Computed values

Crystal & Space group & Case & Theory & Remark & Result & lab value \\
\hline
Li3RhO4 & Cmmm & (010) biaxial strain, ε_∥ = +2%, ε_⊥ = 0 & HSE06 hybrid DFT & - & net moment 0.00 μB/atom & - \\
Cd2Zn3Se2Te3 & R3m & - & Stillinger-Weber (force field) & - & elastic constant C44 24.43 GPa; Poisson's ratio (Hill average) 0.305; longitudinal speed of sound in a polycrystal 3.928 km/s; transverse speed of sound in a polycrystal 2.082 km/s; elastic Debye temperature 228.0 K & - \\
InAl5Sb6 & C222 & - & r2SCAN meta-GGA & - & bulk modulus 54 GPa & - \\
Sr2AgP & R-3m & - & MACE-MPA-0 (machine-learned potential) & - & elastic constant C44 12.30 GPa; Poisson's ratio (Hill average) 0.309; longitudinal speed of sound in a polycrystal 3.470 km/s; transverse speed of sound in a polycrystal 1.823 km/s; elastic Debye temperature 189.1 K & - \\
Cd2Ag3 & Immm & -3% uniaxial strain along [001] & r2SCAN+D3(BJ) & - & density of states within about 0.2 eV of the Fermi level 0.267 states/eV per atom & - \\
Ca2PdAu & Fm-3m & - & PET-OMat-S (machine-learned potential) & - & volume 23.3 Å³/atom & - \\
YPt2Pd & P4/mmm & - & HSE06 hybrid DFT & - & theoretical band gap 0.00 eV & - \\
HfTi3CN3 & Pm-3m & - & DFT (PBEsol) & - & energy of formation -1.68 eV/atom & - \\
KLiTl2O2 & Cm & - & HSE06 hybrid DFT & - & transverse speed of sound in a polycrystal 1.366 km/s; elastic Debye temperature 161.7 K & - \\
TiHf & Pmma & - & r2SCAN meta-GGA & doubtful: it relaxed to a cell whose proportions differ from the given one's by over 8% & energy of formation 0.03 eV/atom & - \\
Y6Co4NiPd & I4/mmm & -1.2% uniaxial strain along [100] & HISS & - & theoretical band gap 0.00 eV & - \\
LiGaSeS & I2_12_12_1 & - & DFT (PBEsol) & - & hole mass (harmonic mean over directions) 0.511 m_e; shear modulus (Hill average) 19.53 GPa; Young's modulus (Hill average) 50.80 GPa; highest zone-centre vibration of the computed cell 371.9 cm⁻¹; energy of mixing from LiGaS2 and LiGaSe2 in the I-42d structure 3.858 meV/atom; Poisson's ratio (Hill average) 0.300 & - \\
KLiF2 & C2/m & - & HSE06 hybrid DFT & - & volume 14.7 Å³/atom & - \\
Al4TeSe2S & Pm & - & r2SCAN+D3(BJ) & - & mean electron mass 0.45 m_e & - \\
PdNi3Si2 & P4mm & - & DFT (PBEsol) & - & energy of formation -0.62 eV/atom & - \\
rock salt zirconium nitride & Fm-3m & uniaxially strained by +3% along [111] & r2SCAN meta-GGA & - & resistivity times mean free path, ρλ (in the basal plane) 7.055 10⁻¹⁶ Ω m²; resistivity times mean free path, ρλ (along c) 7.014 10⁻¹⁶ Ω m²; energy relative to the unstrained cell 11.15 meV/atom; uniaxial stress, positive in tension 9.943 GPa & - \\
SnSi3 & P3m1 & - & HISS+SOC & - & volume 23.1 Å³/atom & - \\
RbIrS2 & R-3m & - & r2SCAN meta-GGA & - & mean electron mass 0.39 m_e & - \\
Mg2IrPtCu4 & I4/mmm & - & SevenNet-l3i5 (machine-learned potential) & - & shear modulus (Hill average) 56.77 GPa; Young's modulus (Hill average) 149.5 GPa; elastic constant C11 230.0 GPa; elastic constant C12 69.58 GPa; elastic constant C13 110.1 GPa; elastic constant C33 185.6 GPa & - \\
AgInSnTe3Se & P1 & - & HSE06 hybrid DFT & - & theoretical band gap 1.37 eV & - \\
XA-type Fe2CoSi & - & (001) in-plane biaxial strain of -0.75% & HSE06 hybrid DFT & - & theoretical band gap 0.00 eV & - \\
monoclinic HfO2 & P21/c & +1% biaxial strain in the (010) plane & r2SCAN meta-GGA & - & lattice constant a 5.144 Å; lattice constant b 5.114 Å; lattice constant c 5.322 Å; density 10.12 g/cm³; mean distance to the nearest neighbour 2.064 Å; shortest distance from Hf to its first shell of neighbours 2.029 Å & HfO2 (P21/c): a = 5.117, b = 5.175, c = 5.291 Å (on the paper's own axes); unstrained HfO2 (monoclinic, baddeleyite type, P21/c): density 10.108 g/cm³ (298 K, X-ray density) \\
Ti2Pt2GeSi & P-4m2 & - & HSE06 hybrid DFT & - & theoretical band gap 1.67 eV & - \\
Pb2Ti3O8 & C2/m & (010) biaxial strain, ε_∥ = +1.5%, ε_⊥ = 0 & SevenNet-l3i5 (machine-learned potential) & - & energy relative to the unstrained cell 3.191 meV/atom; mean in-plane stress, positive in tension 2.259 GPa & - \\